| compound | symmetry | system | method | remark | result | measured |
|---|---|---|---|---|---|---|
| h-BN | P63/mmc | -1% biaxial strain in the (0001) plane | r2SCAN meta-GGA | - | electron band mass 0.55 m_0 | - |
| NaIO₂H₂ | Cmcm | - | SevenNet-0 (machine-learned potential) | doubtful: it relaxed to a cell whose proportions differ from the given one's by over 8% | E_f -0.24 eV/atom | - |
| CeNi₂As₂ | I4/mmm | - | DFT (PBEsol) | - | V/N 16.0 Å³/atom | - |
| ZrTiN2 | C2 | - | PET-OMat-S (machine-learned potential) | - | V/N 11.0 Å³/atom | - |
| MoSiC₂ | P3m1 | (0001) in-plane biaxial strain of -0.75% | PET-OMat-S (machine-learned potential) | - | strain energy Es 1.549 meV/atom; average in-plane stress (σxx + σyy)/2 (tensile > 0) -2.888 GPa | - |
| ZrSnO₄ | Pc | - | DFT (PBE) | - | mass density 6.217 g/cc; mean nearest-neighbour (NN) spacing 2.053 angstrom; unit-cell parameter a 5.211 angstrom; cell parameter along the b axis 5.072 angstrom; c 5.556 angstrom; cell angle beta (conventional cell) 94.79 deg | - |
| B₁₂GeC₂ | Cm | uniaxial [001] strain of +2.4%, laterally clamped | GLLB-SC | doubtful | directionally averaged hole effective mass (harmonic mean) 0.816 m_0 | - |
| Nb₂TiRe | P2/m | - | DFT (PBEsol) | - | electronic DOS in a window of about ±0.2 eV centered on the Fermi energy 1.021 states/eV per atom | - |
| Fe₃TeO₆ | R3 | - | DFT (PBEsol) | - | electronic DOS in a window of about ±0.2 eV centered on the Fermi energy 0.700 states/eV per atom; spin polarisation near the Fermi level -46.28 %; largest local magnetic moment (spin contribution) 3.387 Bohr magnetons | - |
| MnNiBr₄ | P4/nbm | - | vdW-DF2 | - | V/N 26.1 Å³/atom | - |
| MgO₂ (magnesium dioxide) | R3̄m | - | GW (G₀W₀@LDA) | - | theoretical band gap Eg 5.21 eV | MgO2 (Pa-3): optical gap = 4.41 eV (nanostructure, UV-Vis absorption) |
| LaAg | Pm3̄m | - | CHGNet 0.3.0 (machine-learned potential) | without LO-TO splitting | highest optical phonon frequency at Γ 69 cm^-1 | - |
| Os (osmium) | P6₃/mmc | (112̄0) in-plane biaxial strain of +1% | DFT (PBE) | - | lattice strain perpendicular to the (112̄0) planes -0.550 % | - |
| GeSi₂N₄ | Pm | (001) in-plane biaxial strain of -1.5% | MACE-MPA-0 (machine-learned potential) | - | strain energy Es 6.452 meV/atom; average in-plane stress (σxx + σyy)/2 (tensile > 0) -6.254 GPa | - |
| RbPb2PBr2 | P-6m2 | +1% biaxial strain in the (0001) plane | r2SCAN meta-GGA | - | V/N 33.1 Å³/atom | - |
| hexagonal tungstia | P6/mmm | - | MACE-MPA-0 (machine-learned potential) | - | arithmetic mean of the Voigt and Reuss shear moduli 97.61 GPa; aggregate Young's modulus Y (VRH) 244.2 GPa; E − E(P4/nmm) 4.15 meV/atom; isotropic Poisson ratio (VRH) 0.251; polycrystalline longitudinal elastic wave velocity vl 6.917 km s⁻¹; polycrystalline transverse sound velocity 3.990 km s⁻¹ | - |
| Sr₂RuNbO₆ | I4/m | (001) in-plane biaxial strain of -1% | DFT (PBE) | - | magnetic moment per atom 0.10 Bohr magnetons per atom | - |
| RuPd | P4/mmm | - | SevenNet-0 (machine-learned potential) | doubtful: it relaxed to a cell whose proportions differ from the given one's by over 8% | E_f 0.24 eV/atom | - |
| rutile vanadium(IV) oxide | - | - | SCAN | - | magnetic moment per atom 0.33 Bohr magnetons per atom | - |
| Ag3TaSb2O9 | P-3m1 | - | PBE0@PBE | - | theoretical band gap Eg 3.89 eV | - |
| AgCrSe₂ (silver chromium diselenide) | R3m | (112̄0) in-plane biaxial strain of -1.5% | DFT (PBE) | - | lattice strain perpendicular to the (112̄0) planes 1.528 % | - |
| In₃AlO₆ | R3 | - | RPBE | doubtful: it includes the strain energy of another functional's geometry | E_f -1.79 eV/atom | - |
| Ta₂NbSi₆ | C222 | (001) in-plane biaxial strain of +1% | rSCAN | - | theoretical band gap Eg 0.00 eV | - |
| epsilon-NbN | P63/mmc | started as P63/mmc | DFT (PBEsol) | - | electronic DOS in a window of about ±0.2 eV centered on the Fermi energy 0.617 states/eV per atom; energy relative to the WC-type phase 193.8 meV/atom | - |